{"compound": "InGaO3", "space_group": "R-3, no. 148", "system": "+1% (0001) biaxial strain, out-of-plane dimension fixed", "method": "PBEsol", "mean electron mass [electron masses]": 0.17}
{"compound": "La2ScAlO6", "space_group": "P4/mmm, no. 123", "method": "PBE", "lattice constant a [Å]": 3.973, "lattice constant c [Å]": 7.812, "density [g/cm³]": 6.002, "mean distance to the nearest neighbour [Å]": 2.091, "shortest distance from Al to its first shell of neighbours [Å]": 1.832, "longest distance from Al to its first shell of neighbours [Å]": 1.987}
{"compound": "In6Se5S", "system": "ultrathin sheet, isotropic in-plane strain of +2.4%", "method": "HSE06@PBE", "remark": "doubtful", "ionization potential [eV]": 6.39}
{"compound": "Sc3C2Br", "space_group": "P-3m1, no. 164", "system": "using the Sc3C2Cl cell parameters", "method": "r2SCAN", "mean electron mass [electron masses]": 0.43}
{"compound": "pyrochlore yttrium hafnate", "system": "at 8 GPa", "method": "HSE06@PBE", "calculated smallest direct gap [eV]": 4.811}
{"compound": "WMoSSe3", "space_group": "P3m1, no. 156", "system": "biaxially strained by -2% in the (0001) plane", "method": "PBE+D3(BJ)", "lattice constant a [Å]": 3.180, "lattice constant c [Å]": 12.70, "density [g/cm³]": 8.192, "mean distance to the nearest neighbour [Å]": 2.478, "shortest distance from Se to its first shell of neighbours [Å]": 2.509, "longest distance from Se to its first shell of neighbours [Å]": 2.527}
{"compound": "InLiO", "space_group": "P4/mmm", "method": "PBE", "energy of formation [eV per atom]": -1.10}
{"compound": "Y6V4Rh13", "space_group": "Im-3m, no. 229", "method": "PBE", "largest spin moment on one atom [μB]": 0.900}
{"compound": "K4SnS4", "space_group": "P-43m, no. 215", "method": "r2SCAN", "remark": "doubtful: it includes the strain energy of another functional's geometry", "energy of formation [eV per atom]": -1.16}
{"compound": "ZnCdCu4Si2Se8", "space_group": "Pm, no. 6", "method": "HSE06", "calculated smallest direct gap [eV]": 1.637}
{"compound": "Hf2WMo3N6", "space_group": "P3m1", "system": "at 4.5 GPa", "method": "PBEsol", "volume [Å³ per atom]": 10.3}
{"compound": "MnFe2Co3", "space_group": "Cmmm", "method": "LDA", "net moment [μB per atom]": 2.25}
{"compound": "W3MoSe5Te3", "space_group": "P3m1", "method": "rev-vdW-DF2", "volume [Å³ per atom]": 22.4}
{"compound": "In2Sn5", "space_group": "C2/m, no. 12", "system": "uniaxial [100] strain of +2%", "method": "RPBE", "density of states within about 0.2 eV of the Fermi level [states/eV per atom]": 0.507}
{"compound": "CsAgO", "space_group": "I4/mmm, no. 139", "system": "I4/m before relaxation", "method": "B3LYP", "calculated band gap [eV]": 3.18}
{"compound": "Cd2In3GaO8", "space_group": "R-3m", "method": "MACE-MPA-0 (machine-learned potential)", "elastic constant C44 [GPa]": 41.81, "Poisson's ratio (Hill average)": 0.342, "longitudinal speed of sound in a polycrystal [km/s]": 5.410, "transverse speed of sound in a polycrystal [km/s]": 2.652, "elastic Debye temperature [K]": 369.8}
{"compound": "ScAlN2", "space_group": "P3m1, no. 156", "system": "at 3 GPa", "method": "GW (G0W0@PBE)", "calculated smallest direct gap [eV]": 4.417}
{"compound": "sodium niobium oxide", "space_group": "Amm2, no. 38", "method": "MACE-MPA-0 (machine-learned potential)", "volume [Å³ per atom]": 13.1, "measured": "NaNbO3 (Pbcm): volume = 11.92 Å³/atom (diffraction)"}
{"compound": "C54 TiGe2", "space_group": "Fddd", "method": "PBE", "volume [Å³ per atom]": 16.1, "measured": "volume = 15.97 Å³/atom (diffraction)"}
{"compound": "HfGe3O8", "space_group": "Immm, no. 71", "method": "MACE-MPA-0 (machine-learned potential)", "volume [Å³ per atom]": 10.5}
{"compound": "BiGaSe2Te", "space_group": "R3m, no. 160", "method": "PBE+D3(BJ)", "energy of formation [eV per atom]": -0.31}
{"compound": "TaNbCo6", "space_group": "P4/mmm, no. 123", "system": "biaxially strained by +0.8% in the (001) plane", "method": "LDA", "density of states within about 0.2 eV of the Fermi level [states/eV per atom]": 1.074}
{"compound": "Ni3Cu3Sn2", "space_group": "R3m, no. 160", "method": "PET-OMat-S (machine-learned potential)", "volume [Å³ per atom]": 13.6}
{"compound": "TaRhCo2", "space_group": "P4/mmm, no. 123", "method": "PBE", "lowest optical phonon at the zone centre (negative if imaginary) [cm⁻¹]": 131.5}
{"compound": "YBiV2O8", "space_group": "I-4m2, no. 119", "system": "biaxially strained by +3% in the (110) plane", "method": "CHGNet 0.3.0 (machine-learned potential)", "energy relative to the unstrained cell [meV/atom]": 8.794, "mean in-plane stress, positive in tension [GPa]": 3.275}
{"compound": "In2AlN3", "space_group": "P-3m1, no. 164", "system": "at 8 GPa", "method": "GLLB-SC", "remark": "doubtful", "hole mass (harmonic mean over directions) [m_e]": 0.735}
{"compound": "SiTeO4", "space_group": "Cmmm, no. 65", "method": "PET-OMat-S (machine-learned potential)", "lowest optical phonon at the zone centre (negative if imaginary) [cm⁻¹]": -100.1}
{"compound": "pyrite-type ruthenium disulphide", "method": "r2SCAN", "calculated smallest direct gap [eV]": 1.150, "measured": "smallest direct gap = 1.85 eV"}
{"compound": "BiSb3SeTe5", "space_group": "Cm, no. 8", "system": "biaxially strained by -1.5% in the (100) plane", "method": "PBE+D3", "remark": "doubtful: the gap is so narrow that the bands may be crossed or inverted", "calculated band gap [eV]": 0.02}
{"compound": "Ta2W3N5", "space_group": "P-6m2, no. 187", "method": "PET-OMat-S (machine-learned potential)", "shear modulus (Hill average) [GPa]": 150.5, "Young's modulus (Hill average) [GPa]": 393.6, "elastic constant C11 [GPa]": 591.2, "elastic constant C12 [GPa]": 188.8, "elastic constant C13 [GPa]": 229.9, "elastic constant C33 [GPa]": 593.4}
{"compound": "BaMgTe2O7", "space_group": "Ama2, no. 40", "system": "uniaxial [100] strain of -3%", "method": "r2SCAN", "energy relative to the unstrained cell [meV/atom]": 8.437, "uniaxial stress, positive in tension [GPa]": -6.291}
{"compound": "Pt5PdGe2Si", "space_group": "Amm2", "system": "-1.5% uniaxial strain along [010]", "method": "r2SCAN", "lattice constant a [Å]": 3.646, "lattice constant b [Å]": 11.26, "lattice constant c [Å]": 6.606, "density [g/cm³]": 15.38, "mean distance to the nearest neighbour [Å]": 2.476, "shortest distance from Pt to its first shell of neighbours [Å]": 2.440}